First-principles data

ordered YSi₀.₅Ge₀.₅ [Amm2] / DFT-HSE06 / D(E) averaged from about 0.4 eV below to about 0.4 eV above E_F 0.408 states/eV per atom / ω_max(Γ) of the simulation cell 303.6 1/cm / energy relative to the composition-weighted average of YSi and YGe in their Cmcm forms 7.287 meV per atom
SrHfN₂ [P4/nmm] / mBEEF / volume 16.5 Å³/atom
VAgAl2 [P4/mmm] / AM05 / volume 14.9 Å³/atom
Pt₂Al [Cmc2₁] / DFT-PBEsol / E_form -0.67 eV per atom; vs experiment: Pt2Al (Pmma): formation enthalpy -264 kJ/mol (quoted from the de Boer 1988 and Pretorius 1991 compilations)
VCrSe2 [P-4m2] / rVV10 / D(E) averaged from about 0.4 eV below to about 0.4 eV above E_F 0.288 states/eV per atom / ω_max(Γ) of the simulation cell 358.5 1/cm
Ti₄GaSn [P6̄m2] / LAK / D(E) averaged from about 0.2 eV below to about 0.2 eV above E_F 0.832 states/eV per atom
CdGe2O5 [C2/c] / DFT-r2SCAN / wavenumber of the lowest-lying optical phonon at the Brillouin zone centre (negative if imaginary) 36.09 1/cm / average high-frequency dielectric constant 3.868 / polarization-averaged long-wavelength refractive index 1.967
CdHf₃N₄ [Pm3̄m] / PET-MAD-S 1.6 (machine-learned potential) (remark: without LO-TO splitting) / highest optical phonon frequency at Γ 542 1/cm